Computed values

crystal  symmetry  system  functional  remark  result  expt.
Ag2SiTe3  P21/c  -  DFT-r2SCAN  -  E_form -0.10 eV/atom  -
Mg3Y6Cu2Ni  Cmmm  +1% (010) biaxial strain  r2SCAN+rVV10  -  volume per atom 24.1 Å³ per atom  -
Pb2GeTe2F2  P-4m2  on the lattice of Ba2GeTe2F2  LC-ωPBE  -  calculated band gap E_g 4.41 eV  -
Ca2PdPtGe6  Amm2  -  DFT-PBEsol  -  E_form -0.58 eV/atom  -
Mn2FePd  Pmm2  at a pressure of 4 GPa  r2SCAN+rVV10  doubtful: the cells may be in different spin or electronic states, so their differences needn't come from the stated change  density of electronic states g(E) within roughly 0.2 eV on either side of the Fermi level 0.604 states/eV per atom; mean carrier speed at the Fermi energy 3.701 10⁵ m/s  -
Nb6AlSn  Pm-3  -  DFT-r2SCAN  -  ρ_calc 8.094 g/cm³; mean NN distance 2.630 Å; lattice parameter a 5.245 Å; average distance from the Al site to its 12 nearest neighbors 2.911 Å  -
chalcopyrite CuGaSe2  -  at a pressure of 0.5 GPa  DFT-PBEsol  -  C33 97.84 GPa; C44 42.05 GPa; Poisson's ratio (Hill) 0.316; v_L (polycrystal) 4.488 km s⁻¹; polycrystalline transverse sound velocity 2.330 km s⁻¹; θ_D from the mean sound velocity 279.7 K  CuGaSe2 (I-42d) at ambient pressure: Debye temperature = 262 K (calorimetric, specific heat)
BaIrGe2  R-3m  -  DFT-HSE06  without LO-TO splitting  maximum zone-center phonon frequency (no LO-TO splitting) 194 cm⁻¹  -
MgLa3N  Pm-3m  -  TM  -  volume per atom 27.2 Å³ per atom  -
MgCd3S3Se  P3m1  at a pressure of 2 GPa  PET-MAD-S 1.6 (machine-learned potential)  -  lowest q = 0 optical phonon frequency ν_opt (minus sign if imaginary) 29.67 cm⁻¹  -
BaIr2Cu  R3m  -  DFT-PBEsol  -  volume per atom 22.2 Å³ per atom  -
In6TeS5  Cm  -  HSE06+D3(BJ)  -  E_form -0.64 eV/atom  -
TiPdAu  I4mm  -1% (110) biaxial strain  PET-OMAD-S (machine-learned potential)  -  volume per atom 15.4 Å³ per atom  -
Ga4P2AsSb  P3m1  -  DFT-HSE06  without LO-TO splitting  maximum zone-center phonon frequency (no LO-TO splitting) 368 cm⁻¹  -
Ba2H2BrCl3  Pm  -  DFT-PBEsol  -  static dielectric constant ε_0 8.7  -
Ru3WO8  Immm  -  HSE12  doubtful  calculated band gap E_g 0.93 eV  -
TaSnSe2  P-6m2  -2.25% uniaxial strain along [1-100], other dimensions held  MACE-MPA-0 (machine-learned potential)  -  energy relative to the unstrained structure 4.456 meV/atom; σ (uniaxial, tension positive) -2.662 GPa  -
rutile VO2  -  +2% axial strain along [110] at fixed cross-section  BEEF-vdW  -  calculated band gap E_g 0.00 eV  unstrained VO2 (monoclinic M1, P21/c): band gap = 0.6 eV
RbIrSe2  R-3m  -  DFT-PBEsol  -  C13 37.27 GPa; C33 70.93 GPa; C44 31.40 GPa; Poisson's ratio (Hill) 0.265; v_L (polycrystal) 3.756 km s⁻¹; polycrystalline transverse sound velocity 2.123 km s⁻¹  -
K2SnCl2I4  C2/m  -  PET-OMat-S+D3(BJ) (machine-learned potential)  -  E_form -1.36 eV/atom  -
BaAu2Ge2  I4/mmm  -  DFT-PBEsol  -  ρ_calc 10.14 g/cm³; mean NN distance 2.803 Å; lattice parameter a 4.598 Å; c-axis length 10.48 Å; average distance from the Au site to its 4 nearest neighbors 2.646 Å  -
SnSi3Ge4  Pm  -  PET-OMat-S (machine-learned potential)  -  lowest q = 0 optical phonon frequency ν_opt (minus sign if imaginary) 67.79 cm⁻¹  -
TiMn2Ga  Fm-3m  +1.2% (001) biaxial strain  DFT (LDA)  doubtful  net magnetization 0.74 μ_B/atom  -
SrLaYF8  C2  -  vdW-DF-cx  -  volume per atom 14.1 Å³ per atom  -
Mg2PdNi  P4/mmm  -  rMS-RPBEl  -  E_form -0.39 eV/atom  -
BaCu4As2  Cmmm  -  DFT (LDA)  -  density of electronic states g(E) within roughly 0.2 eV on either side of the Fermi level 0.377 states/eV per atom  -
Os2B3  P6_3/mmc  -  DFT-r2SCAN  -  ρ_calc 14.34 g/cm³; mean NN distance 2.067 Å; lattice parameter a 2.928 Å; c-axis length 12.88 Å; average distance from the Os site to its 7 nearest neighbors 2.201 Å  density = 14.48 g/cm³ (hexagonal, theoretical density from lattice), a = 2.915, c = 12.921 Å (neutron powder diffraction)
LuAl2Si2  P-3m1  -0.8% (0001) biaxial strain  r2SCAN+SOC  -  volume per atom 19.0 Å³ per atom  -
Heusler NbNi2Sn  -  -  PET-OMat-S (machine-learned potential)  without LO-TO splitting  maximum zone-center phonon frequency (no LO-TO splitting) 183 cm⁻¹  -
W3Ta  Pmm2  -  SevenNet-0 (machine-learned potential)  without LO-TO splitting  maximum zone-center phonon frequency (no LO-TO splitting) 232 cm⁻¹  -
ordered Ga0.8Al0.2Sb  Imm2  -  PET-OMat-S (machine-learned potential)  -  polycrystalline shear modulus in the Voigt-Reuss-Hill approximation 29.66 GPa; Young's modulus E in the Hill approximation 73.38 GPa; Poisson's ratio (Hill) 0.237; estimated Vickers hardness (empirical correlation) 4.478 GPa; v_L (polycrystal) 4.127 km s⁻¹; polycrystalline transverse sound velocity 2.423 km s⁻¹  -
BeAg2PbS4  I-4  -  DD-r2SCANH  -  calculated smallest valence-to-conduction band gap at the same k-point 0.895 eV  -